With PET-OMAD-S (machine-learned potential), we obtain for AgPS (space group Pnma) (-1.2% isotropic strain within the (001) plane) a mean atomic volume of 19.9 A^3/atom.
Calculations on Sr4BaS5 (space group I4/mmm) with r²SCANh yield a mean atomic volume of 28.7 A^3/atom.
With optPBE-vdW, we obtain for VHf2S2Se3Te (space group Cm) a mean atomic volume of 24.6 A^3/atom.
Calculations on wurtzite aluminum arsenide (external pressure of 2 GPa) with HSE03 yield a mean atomic volume of 22.3 A^3/atom. As measured, AlAs (F-43m) at ambient pressure has a volume of 22.67 Å³/atom (diffraction).
Calculations on indium tantalate (space group Cmmm) (uniaxially strained by +1% along [100]) with DFT (LDA) yield a mean atomic volume of 12.1 A^3/atom. Experiment gives unstrained InTaO4 (P2/c) a volume of 11.98 Å³/atom (diffraction).
With MS0, we obtain for AlTaMg2B8 (space group P6/mmm) a mean atomic volume of 9.1 A^3/atom.
With MS2, we obtain for BeRbAs (space group P-6m2) a mean atomic volume of 24.3 A^3/atom.
With PET-OMat-S+D3(BJ) (machine-learned potential), we obtain for beta-cristobalite silica (space group I-42d) a mean atomic volume of 14.7 A^3/atom. Experiment gives SiO2 (P3221) a volume of 12.55 Å³/atom (diffraction).